Compound, Symmetry, Case, Method, Remark, Result, experiment
CdSe2Zn, No. 156, on the lattice of CdZnS2, PBEsol, -, calculated smallest direct gap 0.994 eV, "unstrained CdSe2Zn (alloy, F-43m): band gap = 2.1 eV (experimental value quoted from Adachi's 2009 compilation)"
Ge4SSe2Te, No. 6, -, rev-vdW-DF2, doubtful, mean electron mass 0.25 m_e, -
MoSe8W3, No. 25, at 1.5 GPa, GFN1-xTB (tight binding), -, mean electron mass 0.61 m_e, -
FeF2, P42/mnm, -, LDA, not the ground state, density of states within about 0.2 eV of the Fermi level 0.562 states/eV per atom; spin polarisation near the Fermi level -100 %; largest spin moment on one atom 3.792 μB, "ordered moment = 4 μB (for Fe, 23 K)"
MoO4Sn, No. 31, -, PBEsol, -, energy of formation -1.8 eV/atom, -
AlBGa2N4, No. 6, -, r2SCAN, -, mean electron mass 0.31 m_e, -
layered CoLiO2, No. 166, -, r2SCAN, -, volume 8 Å³/atom, volume = 8.06 Å³/atom (diffraction)
F3Sb, No. 225, -, LDA, -, lowest optical phonon at the zone centre (negative if imaginary) -202.4 cm⁻¹, -
GaInO3, No. 161, -, r2SCAN, without LO-TO splitting, top optical phonon 657 cm-1, -
Ba2LaO6Ta, No. 148, +3% biaxial strain in the (0001) plane, PBEsol, -, volume 17 Å³/atom, -
B4CoFe3, No. 6, -, PBEsol, -, shortest distance from B to its first shell of neighbours 1.799 Å; longest distance from B to its first shell of neighbours 1.805 Å, -
Ca2O6SnTa, No. 123, -, MACE-MPA-0 (machine-learned potential), -, lowest optical phonon at the zone centre (negative if imaginary) -146.1 cm⁻¹, -
Ca2IrNiO6, P21/c, -, r2SCAN, -, largest spin moment on one atom 1.590 μB, -
MoS8W3, No. 25, -1.5% biaxial strain in the (010) plane, HSE06@PBE, -, calculated band gap 1.4 eV, "Mo0.25W0.75S2 (alloy, P63/mmc): optical gap = 1.9 eV (1 layer, reflectance contrast at room temperature)"
AsB2Sb, No. 115, "+2% biaxial strain in the (001) plane, other dimensions held", PBE, -, mean distance to the nearest neighbour 2.187 Å; shortest distance from Sb to its first shell of neighbours 2.269 Å; longest distance from Sb to its first shell of neighbours 2.269 Å, -
FeMg3O8Si2, No. 26, -, r2SCAN, -, largest spin moment on one atom 3.658 μB, -